Computed values

La<sub>4</sub>Ni<sub>3</sub>Ru (space group Pmm2) was studied in r²SCAN, where its modulus of rigidity equals 9 GPa and its elastic modulus (E) equals 26 GPa.

Within PBEsol, YAl (space group Pm-3m) is found to have a compression modulus of 68 GPa.

Pr<sub>6</sub>Zn<sub>5</sub> (space group Immm) was studied in r²SCAN, where its modulus of rigidity equals 23 GPa and its elastic modulus (E) equals 59 GPa.

Within r²SCAN, the (001) surface of BaCaAlF7 (space group P2/c) is found to have an ionization potential of 7.62 eV.

Within r²SCAN+U, α-NiMoO<sub>4</sub> (space group C2/m) is found to have a theoretical E<sub>g</sub> (direct) of 3.20 eV. In experiments on it, the smallest direct gap is 2.99 eV (single crystal, 295 K, optical absorption).

The (001) surface plane of LuScSi (space group I4/mmm) was studied in r²SCAN, where its work function Φ equals 2.69 eV.

Mn<sub>2</sub>CrSbO<sub>6</sub> (space group R3) was studied in r²SCAN+U, where its compression modulus equals 165 GPa.

The (103) surface plane of BaMg<sub>2</sub>GaSi (space group I4mm) was studied in RPBE, where its energy of hydrogen adsorption with the revised Perdew–Burke–Ernzerhof (RPBE) functional equals -0.28 eV.

Within r²SCAN, the (110) surface plane of Ba<sub>2</sub>AuScO<sub>4</sub> (space group P4/mmm) (remark: may be polar) is found to have a surface energy per unit area of 1.81 J m⁻².

Within r²SCAN, Fe13Ir3 (space group P4/mmm) is found to have a formation energy per atom of -0.13 eV per atom.

The (114) surface plane of MgPd<sub>2</sub>Ag (space group I4/mmm) was studied in PBEsol, where its work function Φ equals 4.53 eV.

Within r²SCAN+U, MnZrO<sub>3</sub> (space group R3c) is found to have a lowest formation energy of an A<sub>B</sub> + B<sub>A</sub> antisite defect pair of 0.62 eV.